First-principles data

| Compound | Symmetry | Case | lab value | Method | Remark | Result |
|---|---|---|---|---|---|---|
| La6Sb3Se2S | C2/m | - | - | DFT (r2SCAN) | - | lowest optical phonon at the zone centre (negative if imaginary) 60.32 cm⁻¹ |
| CaSiTeO6 | P-6c2 | uniaxially strained by +4.5% along [0001], zero transverse strain | - | DFT (r2SCAN) | - | mean distance to the nearest neighbour 1.892 Å; shortest distance from Te to its first shell of neighbours 1.927 Å; longest distance from Te to its first shell of neighbours 1.927 Å |
| BaPt2As | I-42d | -2% [110] uniaxial strain | - | HISS | - | energy relative to the unstrained cell 1.051 meV/atom; uniaxial stress, positive in tension -0.614 GPa |
| TaPt2Cu | I4/mmm | - | - | EAM (force field) | doubtful: it relaxed to a cell whose proportions differ from the given one's by over 8% | volume 15 Å³ per atom |
| cubic CsO4Cl | - | - | - | DFT (r2SCAN) | without LO-TO splitting | highest zone-center phonon frequency 1060 cm⁻¹ |
| CsRbAg2Te2 | P-3m1 | - | - | DFT-PBEsol | - | bulk modulus 27 GPa |
| GeCu2O4 | Fddd | - | - | HISS | - | calculated band gap 4.3 eV |
| PtMn | P4/mmm | -1.6% uniaxial strain along [001] | unstrained PtMn (P4/mmm): ordered moment 4.3 μB (for Mn, neutron diffraction) | MVS | doubtful: the run may have ended in a false, metastable or unconverged electronic or spin state | density of states within about 0.4 eV of the Fermi level 0.317 states/eV per atom; largest spin moment on one atom 4.118 μB |
| LaPO4 | I41/a | - | LaPO4 (P21/c): highest zone-centre phonon 1092 cm⁻¹ (powder, 295 K, infrared absorption) | r2SCAN+D3(BJ)-ATM | without LO-TO splitting | highest zone-center phonon frequency 1015 cm⁻¹ |
| TiGeO4 | P21212 | - | - | DFT (r2SCAN) | - | calculated band gap 2.6 eV |
| 1T-VS2 | P-3m1 | uniaxially strained by +2.4% along [11-20], zero transverse strain | - | rVV10 | - | lowest optical phonon at the zone centre (negative if imaginary) 115.6 cm⁻¹ |
| FeMn3B2 | Fmm2 | - | - | HISS | - | volume 8 Å³ per atom |